Calculations on the yttrium gallium aluminum nitride YGaAlN3 [#12] (using the YScAlN3 cell parameters) with PBEsol yield an average distance from each atom to its closest neighbor of 2.069 Å and a ⟨d_NN⟩ (Ga site, 6-fold coordination) of 2.235 Å.

Calculations on the tantalum oxide Ta6O13 [#12] with PBEsol yield an electronic DOS in a window of about ±0.4 eV centered on the Fermi energy of 0.248 states/eV per atom.

Calculations on Tl3AsSe3 [#160] with PBE yield a theoretical E_gap of 0.90 eV. As measured, it has a band gap of 1.3 eV.

With PBE, we obtain for cubic perovskite SrNbO3 an atomic volume of 13.4 Å^3/atom. In experiments on SrNbO3 (Pnma), the volume is 13.07 Å³/atom (diffraction).

With LDA, we obtain for the Mg-Sc compound MgSc7 [#187] ((0001)-plane biaxial strain: -1.2%) a theoretical E_gap of 0.00 eV.

Calculations on the indium gallium oxide InGaO3 [#8] (+1.5% [010] uniaxial strain) with PBE+D3 yield an electron band mass of 0.16 m_e.

With PBE0, we obtain for hexagonal GeO2 a theoretical E_gap of 6.06 eV. In experiments on it, the band gap is 6.6 eV (hexagonal, quartz type).

With PBEsol, we obtain for alpha-LaC2 (+1.6% [001] uniaxial strain, lateral dimensions fixed) a lowest q = 0 optical phonon frequency ν_opt (minus sign if imaginary) of 293.3 1/cm.

With EAM (force field), we obtain for AuAg3 [Cmmm] an atomic volume of 16.8 Å^3/atom.

Calculations on In8TeSSe6 [#160] ((0001)-plane biaxial strain: -2%) with PET-OMat-S+D3(BJ) (machine-learned potential) yield a strain energy E_s of 5.688 meV per atom and an average in-plane stress (tensile positive) of -1.580 GPa.

With HSE03, we obtain for CuPt-ordered In2PAs [R3m] (+1.5% biaxial strain in the (0001) plane) a theoretical direct band gap of 0.339 eV.

Calculations on the gold carbide Au4C3 [#166] (at 7.5 GPa) with PBEsol yield an atomic volume of 13.4 Å^3/atom.

Calculations on Si2GeO6 [#5] with PBEsol (remark: doubtful) yield a harmonic average of the effective mass of holes over crystal directions of 3.362 m_e.

Calculations on the Au-Cd compound AuCd [#194] with r2SCAN (remark: without LO-TO splitting) yield a highest optical phonon frequency at Γ of 170 1/cm.

Calculations on AuSb2GaTe5 [#164] (ordering with P-3m1 symmetry, 0% of pairs unlike) with rVV10 yield an E_form of -0.10 eV/atom.

Calculations on the potassium tin oxide KSnO3 [#99] (+3.6% shear, axes [100] and [001]) with r2SCAN yield an average distance from each atom to its closest neighbor of 2.145 Å, a distance from tin to the closest atom in its first coordination shell of 1.944 Å and a d_max from Sn to its first coordination shell of 2.029 Å.